Computed values

cadmium cobalt fluoride CdCo₂F₆ [P-31m], (10-10) facet, 4.5 Å film; r²SCAN+rVV10; ionization potential: 5.6 eV
tantalum selenide Ta₂Se₃ [P2₁/m], (110) facet, 5.9 Å film; r²SCAN+SOC; electron affinity: 4.3 eV
lithium nickel oxide Li₂NiO₂, slab cut parallel to the (0001) plane, about 10 Å thick; PBEsol; ionization potential: 2.4 eV
Y₄CoPd intermetallic [C2/c]; HSE06 (remark: doubtful: it includes the strain energy of another functional's geometry); formation enthalpy: -0.3 eV atom⁻¹
AlGa3NPAs2 [Cm]; PET-MAD-S 1.6 (machine-learned potential); bulk modulus B_0: 87 GPa
AgSe₂NbO₇ [Cmcm], sulfur incorporated on the selenium sublattice (SSe), 1 in 8; r²SCAN+D3(BJ); calculated widest band gap in the vicinity of the Fermi level: 1.837 eV; calculated HOMO-LUMO gap: 1.837 eV [experiment: undoped AgSe2NbO7 (Cmcm): band gap = 3.12 eV (powder, 295 K, diffuse reflectance)]
CrRu₅Al₄ intermetallic [P4/mmm]; SevenNet-l3i5 (machine-learned potential); bulk modulus B_0: 211 GPa
Rh3Al [I4/mmm], (100) surface, 7.6 Å film; optB86b-vdW; work function φ: 5.0 eV